Computed values

crystal & space group & case & experimental value & functional & result \\
\hline
fluorite-type PtAl$_2$ & - & - & a = 5.922 Å (cubic), density = 7.963 g/cm³ (X-ray) & DFT (PBE) & lattice constant a 5.944 Å; density 7.875 g/cm³; mean distance to the nearest neighbour 2.574 Å \\
AgCu2VO4 & C2/c & - & - & PBE+U & lattice constant a 9.934 Å; lattice constant b 5.031 Å; lattice constant c 9.996 Å; β of the conventional cell 118.2 ° \\
FePt$_2$Ni$_5$ & P4/mmm, no. 123 & - & - & DFT (PBEsol) & lattice constant a 5.109 Å; lattice constant c 3.609 Å; density 13.04 g/cm³; mean distance to the nearest neighbour 2.548 Å; shortest distance from Ni to its first shell of neighbours 2.544 Å; longest distance from Ni to its first shell of neighbours 2.564 Å \\
cassiterite (SnO$_2$) & - & ε$_{biax}$ = +3% in the (001) plane & unstrained SnO2 (P42/mnm): a = 4.74, c = 3.187 Å (powder, room-temperature XRD); unstrained SnO2 (tetragonal, P42/mnm): density = 6950 kg/m³ (293 K) & DFT (PBEsol) & lattice constant a 4.914 Å; lattice constant c 3.153 Å; density 6.575 g/cm³; mean distance to the nearest neighbour 2.070 Å; shortest distance from O to its first shell of neighbours 2.070 Å; longest distance from O to its first shell of neighbours 2.133 Å \\
GeSiC2 & P-6m2 & at 4 GPa & - & PBE+D3(BJ) & lattice constant a 3.157 Å; lattice constant c 6.343 Å; density 3.783 g/cm³; mean distance to the nearest neighbour 1.823 Å; shortest distance from C to its first shell of neighbours 1.823 Å; longest distance from C to its first shell of neighbours 1.823 Å \\
ZrW2Mo & P2/m & - & - & DFT (PBE) & lattice constant a 2.841 Å; lattice constant b 4.589 Å; lattice constant c 5.341 Å; density 13.47 g/cm³; mean distance to the nearest neighbour 2.763 Å; β of the conventional cell 100.8 ° \\
PbSnSTe & Pmm2 & +1% biaxial strain in the (001) plane & - & DFT-LDA & lattice constant a 4.303 Å; lattice constant b 6.130 Å; lattice constant c 4.472 Å; density 6.836 g/cm³; mean distance to the nearest neighbour 2.900 Å; shortest distance from S to its first shell of neighbours 2.727 Å \\
spinel ZnSc$_2$O$_4$ & - & - & - & DFT (PBEsol) & lattice constant a 8.693 Å; density 4.434 g/cm³; mean distance to the nearest neighbour 2.039 Å; shortest distance from Sc to its first shell of neighbours 2.100 Å; longest distance from Sc to its first shell of neighbours 2.100 Å \\
Tl2CrMnCl6 & P4/mmm & - & - & DFT (PBE) & lattice constant a 5.036 Å; lattice constant c 9.962 Å; density 4.787 g/cm³; mean distance to the nearest neighbour 2.692 Å; shortest distance from Tl to its first shell of neighbours 3.489 Å; longest distance from Tl to its first shell of neighbours 3.595 Å \\
L12 MnNi3 & Pm-3m & +2% uniaxial strain along [111] & unstrained MnNi3 (cP4, Pm-3m): a = 3.58 Å & DFT (PBE) & lattice constant a 3.581 Å; density 8.355 g/cm³; mean distance to the nearest neighbour 2.512 Å; shortest distance from Mn to its first shell of neighbours 2.512 Å; longest distance from Mn to its first shell of neighbours 2.552 Å; mean transverse strain -0.359 % \\
HfPtSiP & P4/nmm, no. 129 & - & - & DFT (PBEsol) & lattice constant a 3.695 Å; lattice constant c 9.166 Å; density 11.48 g/cm³; mean distance to the nearest neighbour 2.609 Å \\
ordered Ta$_{0.2}$Nb$_{0.8}$N & Amm2, no. 38 & ε$_{biax}$ = +2.4% in the (010) plane & - & DFT (PBEsol) & lattice constant a 2.928 Å; lattice constant b 2.896 Å; lattice constant c 26.00 Å; density 9.380 g/cm³; mean distance to the nearest neighbour 2.235 Å; shortest distance from Ta to its first shell of neighbours 2.230 Å \\